Simulation summary

| crystal | space group | case | method | remark | top zone-centre optical mode [1/cm] | experiment |
|---|---|---|---|---|---|---|
| ScLuO3 | R-3c | - | MACE-MPA-0 (machine-learned potential) | without LO-TO splitting | 598 | - |
| ordered Ga0.5Al0.5P0.5Sb0.5 | P3m1 | - | PBE+D3 | without LO-TO splitting | 377 | - |
| InCuGa2O4 | P-6m2 | - | PBEsol | without LO-TO splitting | 714 | - |
| wurtzite SiGe | P63mc | +1.2% uniaxial strain along [11-20] | PET-OMAD-S (machine-learned potential) | without LO-TO splitting | 397 | Si0.5Ge0.5 (diamond-type random alloy, Fd-3m): highest zone-centre phonon 490 cm⁻¹ (film, 300 K, Raman scattering) |
| nickeline (nickel monoarsenide) | P63/mmc | -3% biaxial strain in the (0001) plane, other dimensions held | PBE | without LO-TO splitting | 294 | - |
| SnHfO4 | Cmmm | on the lattice of SnGeO4 | PBE | without LO-TO splitting | 904 | - |
| wurtzite gallium monophosphide | - | +2% biaxial strain in the (10-10) plane | PBEsol | without LO-TO splitting | 350 | unstrained GaP (zincblende, F-43m): highest zone-centre phonon 365 cm⁻¹ (quoted experimental phonon frequency) |
| BaAlSn | P-6m2 | - | PET-MAD-S 1.6 (machine-learned potential) | without LO-TO splitting | 295 | - |
| GeSi5C5Sn | R3 | +2% biaxial strain in the (0001) plane, other dimensions held | PBE | without LO-TO splitting | 725 | - |
| SrSc2ZrO6 | P4/mmm | - | rigid-ion Morse (force field) | without LO-TO splitting | 972 | - |
| Ba2HfO4 | I4/mmm | -3% uniaxial strain along [001] | PET-OMat-S (machine-learned potential) | without LO-TO splitting | 580 | - |
| Os2HgZn4Ga | R-3m | - | PET-OMAD-S (machine-learned potential) | without LO-TO splitting | 203 | - |
| Pd2NCl | P-4m2 | - | LDA | without LO-TO splitting | 741 | - |
| cubic perovskite CsCaF3 | Pm-3m | - | r2SCAN | without LO-TO splitting | 370 | - |
| SiC | P63/mmc | at 4 GPa | r2SCAN+rVV10 | without LO-TO splitting | 1049 | SiC (3-layer polytype, F-43m) at ambient pressure: highest zone-centre phonon 795 cm⁻¹ (Raman) |
| ZrPtS4 | C2/m | -0.8% uniaxial strain along [001] | PET-OMAD-S+D3(BJ) (machine-learned potential) | without LO-TO splitting | 354 | - |
| wurtzite aluminum monophosphide | - | +1% uniaxial strain along [11-20] | PBEsol | without LO-TO splitting | 430 | - |
| graphite (carbon) | P63/mmc | -1.6% biaxial strain in the (0001) plane | rev-vdW-DF2 | without LO-TO splitting | 1661 | unstrained C (graphite, P63/mmc): highest zone-centre phonon 1588 cm⁻¹ (E2u intralayer mode, IR active, infrared reflectance) |
| Rb2MgZnF6 | P4/mmm | - | PBEsol | without LO-TO splitting | 415 | - |
| RhPtGa2 | P4/mmm | - | SevenNet-l3i5 (machine-learned potential) | without LO-TO splitting | 200 | - |
| NbCoSi | P-62m | - | PET-OMat-S (machine-learned potential) | without LO-TO splitting | 422 | - |
| ThCd2 | P6/mmm | - | r2SCAN | without LO-TO splitting | 143 | - |
| YZn3C2 | P6/mmm | - | WC | without LO-TO splitting | 404 | - |
| NaAgSe | I4/mmm | - | MACE-MPA-0 (machine-learned potential) | without LO-TO splitting | 244 | - |